First-principles data

compound	space group	case	expt.	theory	remark	result
BeHg2Se3	Cmc21	-	-	HSE	-	enthalpy of formation -0.50 eV/atom
ferruccite (sodium borofluoride)	Cmcm	at 1.5 GPa	NaBF4 (Cmcm) at ambient pressure: refractive index 1.301 (at 589 nm, least principal value, optical mineralogy)	HSE06+BSE	-	lowest direct exciton binding energy 2.312 eV; excitation energy of the lowest-lying bright excitonic state 8.696 eV; n(589 nm) with excitonic effects 1.364
ordered Mg₀.₅Zn₀.₅Se	R3m	under biaxial strain of -1.2% in the (0001) plane	-	SevenNet-l3i5 (machine-learned potential)	-	E_strain 1.968 meV per atom; average in-plane normal stress (+ tensile, − compressive) -1.045 GPa
MgNiO₂	I4₁/amd	under biaxial strain of -1% in the (001) plane	-	r²SCAN	not the ground state	min. optical phonon freq. at Γ (imag. as negative) 200.9 cm⁻¹
Cu₂CdSiS₂Se₂	C2	-	-	r²SCAN	-	mh* (harmonic average over directions) 0.456 m₀
ordered SnS₀.₄Te₀.₆	Cm	under biaxial strain of +2% in the (001) plane	-	GGA-PBEsol	-	E_strain 3.926 meV per atom; average in-plane normal stress (+ tensile, − compressive) 1.066 GPa
Ti₂IrRh	Fm-3m	-	-	r²SCAN	-	density of states N(E) averaged over approximately EF ± 0.2 eV 1.257 states/eV per atom; mean magnitude of the group velocity on the Fermi surface 3.412 10⁵ m/s; polarization-averaged intraband plasma energy 5.890 eV; directionally averaged resistivity–mean free path product 5.914 10⁻¹⁶ Ω m²
ε-InSe	P-6m2	-	band gap 1.31 eV (4 K, near-band-edge photoluminescence peak)	DFT-LDA	-	computed VBM–CBM gap 0.16 eV
AsTe₂	C2/m	-	-	r²SCAN	-	average volume per atom 29.7 Å3/atom
LiNbO₃ (lithium metaniobate)	P-1	-	LiNbO3 (R3c): refractive index 2.2 (average index)	HSE06+BSE	-	lowest direct exciton binding energy 1.065 eV; excitation energy of the lowest-lying bright excitonic state 4.163 eV; n(589 nm) with excitonic effects 2.173
SbGa3Se4TeS	Cm	-	-	HSE	doubtful: the cell and its end members may not have kept one structure	mixing enthalpy with respect to Cm SbGa₃Se₄Te₂ and Cm SbGa₃Se₄S₂ 23.26 meV per atom
Mg₃BN₃ (magnesium boronitride)	P4/mmm	-	-	HSE	-	min. optical phonon freq. at Γ (imag. as negative) 151.6 cm⁻¹